HfWO5 [Pmc2_1]; rev-vdW-DF2; calculated E_g (direct) 0.995 eV
B2AsSb [R3m], uniaxial ε_[0001] = +2%, ε_⊥ = 0; r²SCAN; calculated E_g (direct) 1.724 eV
SnGeSSe [Pm]; LDA; calculated E_g (direct) 0.893 eV
zinc-blende aluminium phosphide [F-43m]; GW (G0W0@PBE); calculated E_g (direct) 4.049 eV; vs expt.: smallest direct gap = 3.56 eV (300 K)
BiInSe2Te, sheet; HSE06@PBE; calculated E_g (direct) 1.492 eV
Ba2BiTaS6 [Fm-3m]; PBEsol; calculated E_g (direct) 1.054 eV
SnCdGe2N4 [Cm]; WC; calculated E_g (direct) 0.602 eV
CdZnSi2O6 [R3]; GW (G0W0@PBE); calculated E_g (direct) 5.122 eV
Na5LiS6 [Amm2], at a pressure of 2 GPa; HSE06@PBE; calculated E_g (direct) 2.729 eV
Al3PAs2 [Imm2]; B3LYP; calculated E_g (direct) 3.101 eV
marcasite iron ditelluride [Pnnm]; PBEsol (remark: doubtful: the gap is so narrow that the bands may be crossed or inverted); calculated E_g (direct) 0.605 eV
scandium tantalate [P-4m2], keeping the LuTaO4 lattice; PBEsol; calculated E_g (direct) 2.820 eV
AgScS2 [R3m]; PBE0; calculated E_g (direct) 3.736 eV
LaAlO3 [I4/mcm], +4.5% shear strain between [110] and [001]; rSCAN; calculated E_g (direct) 4.078 eV; vs expt.: unstrained LaAlO3 (R-3c): band gap = 5.6 eV (single crystal, optical measurement)
MgZnZr4O10 [Amm2]; HSE03; calculated E_g (direct) 5.849 eV
HZO [I4_1/a]; vdW-DF-cx; calculated E_g (direct) 4.298 eV